Computed values

PBEsol run on Ca2SnZrO6 (Fm-3m) finished: volume = 13.4 Å³/atom
PBEsol run on HfCrC (#62) finished: volume = 12.8 Å³/atom
PBE run on Sr2RhO2S2 (#44) finished: volume = 18.7 Å³/atom
rSCAN run on CrSi2 (P6422), +1.2% uniaxial strain along [0001] finished: volume = 11.7 Å³/atom; vs observed: unstrained CrSi2 (P6422): volume = 12.02 Å³/atom (diffraction)
LDA run on YAlO3 (R-3c), -3.6% uniaxial strain along [0001] finished: volume = 9.5 Å³/atom; vs observed: unstrained YAlO3 (P63/mmc): volume = 12.34 Å³/atom (diffraction)
revPBE run on TaNb5N6 (P-62m), +1.6% biaxial strain in the (0001) plane finished: volume = 11.2 Å³/atom
revPBE run on NbAu7 (#229) finished: volume = 18.4 Å³/atom
PBE run on Au2In (#38), +3% (001) biaxial strain finished: volume = 20.2 Å³/atom
SevenNet-0 (machine-learned potential) run on Mo3Al8 (#12), uniaxially strained by -2% along [010] (remark: doubtful: it relaxed to a cell whose proportions differ from the given one's by over 8%) finished: volume = 15.2 Å³/atom
MACE-MPA-0 (machine-learned potential) run on Cu2InGaO4 (#164), +2.4% (0001) biaxial strain finished: volume = 13.4 Å³/atom
PBE run on Na4BaN2 (I41/amd) finished: volume = 22.4 Å³/atom
rev-vdW-DF2 run on PtGeSb2Te5 (#156), +1.5% (0001) biaxial strain finished: volume = 28.4 Å³/atom